Calculated properties

In the lab, AlN (F-43m) shows a band gap of 5.34 eV (zincblende). According to GW (G₀W₀@LDA), AlN (F-43m) has a calculated VBM–CBM gap of 4.87 eV. Experiment gives Mg0.5Zn0.5O (alloy) a band gap of 4.5 eV (film, metastable solid solution). According to PBE+D3, MgZnO2 (P3m1) has a calculated VBM–CBM gap of 1.72 eV. At the DFT-PBE level, ordered BeSe0.25S0.75 (P-43m) shows a calculated VBM–CBM gap of 2.60 eV. According to vdW-DF2, GaAl2 (P-3m1) has a calculated VBM–CBM gap of 0.00 eV. According to GW (G₀W₀@PBE), GeMg3O4 (Cm) has a calculated VBM–CBM gap of 3.35 eV. At the HSE06@PBE level, ordered HfS1.5Se0.5 (Cm) shows a calculated VBM–CBM gap of 0.85 eV. At the DFT-HSE06 level, Ge2Sc2Te5 (P-3m1) (biaxial ε∥ = +2%, (0001) plane) shows a calculated VBM–CBM gap of 1.03 eV. As measured, unstrained MoTe2 (P63/mmc) has a band gap of 1.0 eV (indirect, bulk). At the HSE06@PBE level, alpha-MoTe2 (ε = +3.6% along [1-100], all other strain components zero) shows a calculated VBM–CBM gap of 1.03 eV. According to DFT-r2SCAN, ordered Al0.75In0.25N (I4/mmm) (-1.2% uniaxial strain parallel to [001]) has a calculated VBM–CBM gap of 3.09 eV. Experiment gives unstrained Ag (Fm-3m) a band gap of 0 eV (a metal, no gap). According to SCC-DFTB (tight binding), hcp Ag (P63/mmc) (-1.2% biaxial strain in the (10-10) plane) has a calculated VBM–CBM gap of 0.00 eV. At the DFT-HSE06 level, AsIn4P2Sb (P-4m2) (biaxial ε∥ = +1.5%, (001) plane) shows a calculated VBM–CBM gap of 0.41 eV. Experiment gives unstrained AlSb (F-43m) a band gap of 1.6 eV (300 K). According to PBE0@PBE, AlSb (F-43m) (+3% biaxial strain in the (001) plane, other dimensions held) has a calculated VBM–CBM gap of 2.25 eV. At the DFT-r2SCAN level, Y2CdSe4 (P3m1) (at 1.5 GPa) shows a calculated VBM–CBM gap of 0.50 eV. At the HSE06@PBE level, ordered Cd0.25Hg0.75I2 (P-42m) shows a calculated VBM–CBM gap of 2.14 eV. According to HSE06@PBE, Au8O3S (P-42m) (biaxial ε∥ = +1.6%, (001) plane) has a calculated VBM–CBM gap of 1.49 eV. When MoS2Se2W (alloy, P63/mmc) is measured, the optical gap is 1.74 eV (nanostructure, UV-Vis absorbance). At the GW (G₀W₀@PBE) level, MoS2Se2W (P-6m2) (-2% uniaxial strain parallel to [1-100]) (remark: doubtful) shows a calculated VBM–CBM gap of 1.24 eV. According to HSE06@PBE, GeP4SiZn2 (Pc) (+3.6% biaxial (010) strain at constant perpendicular cell length) has a calculated VBM–CBM gap of 1.61 eV. According to DFT-PBE, a freestanding sheet of Au2STe2 has a calculated VBM–CBM gap of 0.00 eV. Experiment gives AgNbO3 (phase not stated) a band gap of 2.9 eV. According to GW (G₀W₀@PBE), AgNbO3 (Pm-3m) has a calculated VBM–CBM gap of 2.36 eV. At the PBE0 level, MgO8Sc4Zn (F-43m) (ε = +2.4% along [001], all other strain components zero) shows a calculated VBM–CBM gap of 6.02 eV. At the DFT-HSE06 level, AlGa2O6Sc (R3) shows a calculated VBM–CBM gap of 5.95 eV. When MgO3Sn (phase not stated) is measured, the optical gap is 3.38 eV (film, direct allowed, spray-deposited from 1:1 Mg:Sn solution, annealed at 500 C, Tauc plot). At the HSEsol level, MgO3Sn (R-3) (using the MgTiO3 cell parameters) shows a calculated VBM–CBM gap of 4.88 eV. At the SCAN level, Al2NP (P3m1) (biaxial ε∥ = +1.2%, (10-10) plane) shows a calculated VBM–CBM gap of 0.00 eV. At the TPSS level, CaSeTeZn (R3m) shows a calculated VBM–CBM gap of 0.83 eV.